the RPA on the volume (on r2SCAN's orbitals) run on Cs2CrF6 (space group I4/mmm) finished: equilibrium volume V_0 within the random phase approximation (RPA) = 19.61 Å^3/atom [experiment: Cs2CrF6 (Fm-3m): volume = 20.40 Å³/atom (diffraction)]
the RPA on the volume (on r2SCAN's orbitals) run on ThNiPb (space group F-43m) finished: equilibrium volume V_0 within the random phase approximation (RPA) = 24.04 Å^3/atom
the RPA on the volume (on r2SCAN's orbitals) run on LiMgH3 (space group R3c) finished: equilibrium volume V_0 within the random phase approximation (RPA) = 9.23 Å^3/atom
the RPA on the volume (on r2SCAN's orbitals) run on Li2PdCl4 (space group Cmce) finished: equilibrium volume V_0 within the random phase approximation (RPA) = 19.81 Å^3/atom
the RPA on the volume (on r2SCAN's orbitals) run on Li3Rh2Sn3 (space group Pn-3m) finished: equilibrium volume V_0 within the random phase approximation (RPA) = 16.02 Å^3/atom
the RPA on the volume (on r2SCAN's orbitals) run on magnesium boron nitride (space group P63/mmc) finished: equilibrium volume V_0 within the random phase approximation (RPA) = 12.39 Å^3/atom [experiment: volume = 12.46 Å³/atom (diffraction)]
the RPA on the volume (on PBEsol's orbitals) run on NaCuO2 (space group C2/m) finished: equilibrium volume V_0 within the random phase approximation (RPA) = 11.53 Å^3/atom [experiment: volume = 11.44 Å³/atom (diffraction)]
the RPA on the volume (on r2SCAN's orbitals) run on NaCl-type thorium monophosphide finished: equilibrium volume V_0 within the random phase approximation (RPA) = 24.69 Å^3/atom [experiment: volume = 24.80 Å³/atom (diffraction)]
the RPA on the volume (on r2SCAN's orbitals) run on Co3Al2B2 (space group Cmmm) finished: equilibrium volume V_0 within the random phase approximation (RPA) = 9.92 Å^3/atom
the RPA on the volume (on r2SCAN's orbitals) run on KWSbO6 (space group Ima2) finished: equilibrium volume V_0 within the random phase approximation (RPA) = 15.17 Å^3/atom
the RPA on the volume (on r2SCAN's orbitals) run on MgSnF4 (space group C2) finished: equilibrium volume V_0 within the random phase approximation (RPA) = 14.42 Å^3/atom
the RPA on the volume (on r2SCAN's orbitals) run on Al4HfO8 (space group C2/m) finished: equilibrium volume V_0 within the random phase approximation (RPA) = 10.77 Å^3/atom
the RPA on the volume (on r2SCAN's orbitals) run on LaCo2H6 (space group Cmmm) finished: equilibrium volume V_0 within the random phase approximation (RPA) = 8.25 Å^3/atom
the RPA on the volume (on r2SCAN's orbitals) run on Li2MgH4 (space group Cmmm) finished: equilibrium volume V_0 within the random phase approximation (RPA) = 9.90 Å^3/atom
the RPA on the volume (on r2SCAN's orbitals) run on AgCuI2 (space group I-42d) finished: equilibrium volume V_0 within the random phase approximation (RPA) = 30.91 Å^3/atom
the RPA on the volume (on r2SCAN's orbitals) run on CaMoB3 (space group P21/m) finished: equilibrium volume V_0 within the random phase approximation (RPA) = 11.52 Å^3/atom
the RPA on the volume (on r2SCAN's orbitals) run on Ni9Si2Sb (space group P4/mmm) finished: equilibrium volume V_0 within the random phase approximation (RPA) = 11.46 Å^3/atom
the RPA on the volume (on r2SCAN's orbitals) run on Li6FeH8 (space group Fm-3m) finished: equilibrium volume V_0 within the random phase approximation (RPA) = 7.90 Å^3/atom
the RPA on the volume (on r2SCAN's orbitals) run on Mg2GaSbN4 (space group Pmn21) finished: equilibrium volume V_0 within the random phase approximation (RPA) = 12.84 Å^3/atom
the RPA on the volume (on r2SCAN's orbitals) run on wolframite indium niobate finished: equilibrium volume V_0 within the random phase approximation (RPA) = 12.05 Å^3/atom [experiment: volume = 11.96 Å³/atom (diffraction)]
the RPA on the volume (on PBEsol's orbitals) run on monoclinic sodium antimony disulfide finished: equilibrium volume V_0 within the random phase approximation (RPA) = 23.73 Å^3/atom [experiment: NaSbS2 (P-1): volume = 23.95 Å³/atom (diffraction)]
the RPA on the volume (on r2SCAN's orbitals) run on α-silicon nitride (space group P31c) finished: equilibrium volume V_0 within the random phase approximation (RPA) = 10.51 Å^3/atom [experiment: volume = 10.49 Å³/atom (diffraction)]
the RPA on the volume (on r2SCAN's orbitals) run on HfSe2S (space group P21/m) finished: equilibrium volume V_0 within the random phase approximation (RPA) = 22.21 Å^3/atom
the RPA on the volume (on r2SCAN's orbitals) run on lithium scandate (space group I41/amd) finished: equilibrium volume V_0 within the random phase approximation (RPA) = 10.15 Å^3/atom
the RPA on the volume (on PBEsol's orbitals) run on Na4SnO3 (space group Cc) finished: equilibrium volume V_0 within the random phase approximation (RPA) = 16.71 Å^3/atom
the RPA on the volume (on r2SCAN's orbitals) run on pyrite-type SiN2 finished: equilibrium volume V_0 within the random phase approximation (RPA) = 7.31 Å^3/atom
the RPA on the volume (on r2SCAN's orbitals) run on GaTiTaO6 (space group P42nm) finished: equilibrium volume V_0 within the random phase approximation (RPA) = 10.68 Å^3/atom
the RPA on the volume (on r2SCAN's orbitals) run on Li2ZrN2 (space group P-3m1) finished: equilibrium volume V_0 within the random phase approximation (RPA) = 10.06 Å^3/atom
the RPA on the volume (on r2SCAN's orbitals) run on Ti6Ge5 (space group Ibam) finished: equilibrium volume V_0 within the random phase approximation (RPA) = 15.87 Å^3/atom [experiment: volume = 16.00 Å³/atom (diffraction)]
the RPA on the volume (on r2SCAN's orbitals) run on Mg3Ga2Se6 (space group R3) finished: equilibrium volume V_0 within the random phase approximation (RPA) = 25.99 Å^3/atom
the RPA on the volume (on r2SCAN's orbitals) run on Li4BeF6 (space group Cc) finished: equilibrium volume V_0 within the random phase approximation (RPA) = 10.03 Å^3/atom
the RPA on the volume (on r2SCAN's orbitals) run on MnCu5 (space group C2/m) finished: equilibrium volume V_0 within the random phase approximation (RPA) = 12.22 Å^3/atom